Computed values

We ran optB88-vdW on rhombohedral Ag1 F4 Sc1 [No. 166] (remark: doubtful) and found that its hole eff. mass (directional harmonic avg.) is 4.913 m_0.
When PtPdNi2 [C2/m] (+2% uniaxial strain along [100]) is calculated with PBEsol, the unit-cell parameter a is 8.659 Å, the lattice parameter b is 2.657 Å, the length of lattice vector c is 4.591 Å, the density is 13.41 g cm⁻³, the average nearest-neighbour interatomic distance is 2.604 Å and the shortest Pd–neighbor distance in the first coordination shell is 2.628 Å.
We ran PBE on Ca2V2O5 [Pbam] (-1.2% uniaxial strain along [100]) (remark: not the ground state) and found that its calculated bandgap energy is 0.00 eV.
When monoclinic ordered WSe1.75Te0.25 [No. 8] (-0.8% uniaxial strain along [010]) is calculated with PBE+D3(BJ), the calculated bandgap energy is 0.82 eV.
We ran PBE on tetragonal Ca3 Cl2 Cu2 O4 [No. 139] (+1% biaxial strain in the (001) plane) (remark: doubtful) and found that its mean density of states in a window of roughly ±0.4 eV centred on EF is 0.154 states/eV per atom.
When cubic In1 Mo3 [No. 225] is calculated with PBEsol, the mean density of states in a window of roughly ±0.2 eV centred on EF is 0.809 states/eV per atom, the Fermi-surface average of vF is 3.830 10⁵ m/s, the Voigt–Reuss–Hill shear modulus is 40.98 GPa, the VRH-averaged elastic modulus E is 115.8 GPa, the elastic tensor component C11 is 237.2 GPa and the elastic tensor component C12 is 214.0 GPa.
When monoclinic HfO2 [No. 14] is calculated with PBEsol, the mean atomic volume is 11.3 Å³/atom. Experiment gives it a volume of 11.53 Å³/atom (diffraction).
We ran r²SCAN on tetragonal C2 N3 V3 Zr2 [No. 107] (remark: doubtful: it includes the strain energy of another functional's geometry) and found that its heat of formation is -1.06 eV per atom.
We ran PBEsol on tetragonal B1 Ga1 P2 [No. 115] (remark: without LO-TO splitting) and found that its maximum zone-center phonon frequency (no LO-TO splitting) is 674 cm^-1.
When ScAlO3 [R3c] is calculated with rigid-ion Morse (force field), the mean atomic volume is 10.0 Å³/atom. In the lab, ScAlO3 (Pnma) shows a volume of 9.30 Å³/atom (diffraction).
When orthorhombic Mn1 Nb1 V1 [No. 74] is calculated with PBE, the heat of formation is -0.18 eV per atom.
We ran mBJ on hexagonal Al1 O4 Rb1 Si1 [No. 173] (remark: doubtful) and found that its hole eff. mass (directional harmonic avg.) is 2.474 m_0.
We ran PET-OMAD-S (machine-learned potential) on BAl5P6 [Cm] and found that its mean atomic volume is 18.8 Å³/atom.
When orthorhombic Ca1 N8 Si6 [No. 44] is calculated with PBEsol+D3(BJ), the mean atomic volume is 11.5 Å³/atom.
When purple plague (AuAl2) (+1% uniaxial strain along [111]) is calculated with EAM (force field), the energy difference ΔE with respect to the unstrained lattice is -0.754 meV/atom and the uniaxial stress (tension positive) is -1.181 GPa.
When orthorhombic O4 Ti1 V1 [No. 65] (-2.4% biaxial strain in the (100) plane) is calculated with LDA, the magnetization M is 0.15 μ_B/atom.
We ran PBEsol on monoclinic C7 Ge5 [No. 8] and found that its mean density of states in a window of roughly ±0.4 eV centred on EF is 0.105 states/eV per atom.
When rhombohedral Mo1 S1 Te1 [No. 160] (+2% uniaxial strain along [1-100], other dimensions held) is calculated with rVV10, the calculated lowest direct bandgap is 1.226 eV.
When MgZr2N3I [P4/mmm] is calculated with PET-OMAD-S (machine-learned potential), the lowest optical phonon frequency at Γ (imaginary shown as negative) is 39.37 cm^-1.
We ran PBEsol on HfSnGe2O8 [Cmm2] and found that its total (electronic + ionic) dielectric constant is 18.2.
We ran MACE-MPA-0 (machine-learned potential) on monoclinic ordered GaP0.2As0.8 [No. 8] (remark: without LO-TO splitting) and found that its maximum zone-center phonon frequency (no LO-TO splitting) is 335 cm^-1.
When Fe3CoPt4 [C2/m] is calculated with PBE, the shortest Pt–neighbor distance in the first coordination shell is 2.670 Å and the longest Pt–neighbour distance in the first coordination sphere is 2.728 Å.
When a sheet of BN (+2% biaxial strain in its plane) is calculated with r²SCAN, the ionization potential is 6.11 eV.
When tetragonal Ge1 O8 Zr3 [No. 121] is calculated with PBE (remark: doubtful: it includes the strain energy of another functional's geometry), the heat of formation is -2.98 eV per atom.
When trigonal Al2 As2 Bi1 Ga1 [No. 156] is calculated with r²SCAN+D4, the mean density of states in a window of roughly ±0.2 eV centred on EF is 0.032 states/eV per atom.
We ran PBEsol on orthorhombic ordered Ge0.7Sn0.3 [No. 44] (remark: doubtful) and found that its mean density of states in a window of roughly ±0.2 eV centred on EF is 0.047 states/eV per atom.
When Zr2InC MAX phase (-3% biaxial strain in the (0001) plane) is calculated with r²SCAN, the strain along the (0001) plane normal is 1.637 %.
When 1T-SnSe2 [P-3m1] (-1.2% biaxial strain in the (0001) plane) is calculated with PET-OMAD-S+D3(BJ) (machine-learned potential), the mean atomic volume is 23.3 Å³/atom. Measurements on unstrained SnSe2 (P-3m1) find a volume of 25.74 Å³/atom (diffraction).
We ran r²SCAN on trigonal Ba1 Ga2 H2 [No. 164] (+3% uniaxial strain along [0001]) and found that its unit-cell parameter a is 4.495 Å, its length of lattice vector c is 5.105 Å, its density is 5.182 g cm⁻³, its shortest Ba–neighbor distance in the first coordination shell is 2.691 Å, its longest Ba–neighbour distance in the first coordination sphere is 2.691 Å and its average transverse strain is -0.410 %. When unstrained Ba1 Ga2 H2 (P-3m1) is measured, a = 4.529, c = 4.899 Å.
When tetragonal S1 Si1 Zr1 [No. 129] is calculated with PBEsol, the elastic tensor component C44 is 89.85 GPa, the νH is 0.221, the polycrystalline longitudinal sound velocity is 7.306 km s⁻¹, the isotropic aggregate VS is 4.373 km s⁻¹ and the Debye temperature from elastic constants is 564.9 K.
When CdHgSe2 [P-4m2] (-1.5% biaxial strain in the (001) plane) is calculated with Stillinger-Weber (force field) (remark: without LO-TO splitting), the maximum zone-center phonon frequency (no LO-TO splitting) is 247 cm^-1.
We ran PET-OMat-S (machine-learned potential) on tetragonal Cu4 Ga1 O8 V1 [No. 119] (remark: without LO-TO splitting) and found that its maximum zone-center phonon frequency (no LO-TO splitting) is 736 cm^-1.